Computed values

GFN1-xTB (tight binding) run on NbS2, sheet finished: calculated E_gap = 0.0 eV
r2SCAN run on wolframite-type MgWO4 (P2/c), -3% biaxial strain in the (010) plane finished: energy relative to the unstrained structure = 19.23 meV atom⁻¹, mean in-plane stress σ∥ (positive = tensile) = -9.299 GPa
r2SCAN run on cubic perovskite SrTaO3 (#221) finished: mean atomic volume = 13 Å3/atom
PBEsol run on dolomite CaMgC2O6 (R-3) finished: conduction-band effective mass = 1.70 mₑ
GFN1-xTB (tight binding) run on Pb6Sn2Se3Te5 (#38), ε_biax = +1% in the (001) plane finished: mean atomic volume = 28 Å3/atom
LDA run on B1 YP finished: mean atomic volume = 21 Å3/atom; vs expt.: volume 22.57 Å³/atom (diffraction)
PBE run on HfTiO4 (#8), ε_biax = +1% in the (010) plane finished: energy relative to the unstrained structure = 2.266 meV atom⁻¹, mean in-plane stress σ∥ (positive = tensile) = 2.859 GPa
r2SCAN run on LaLuTaNbO8 (#3) finished: calculated E_gap = 4.0 eV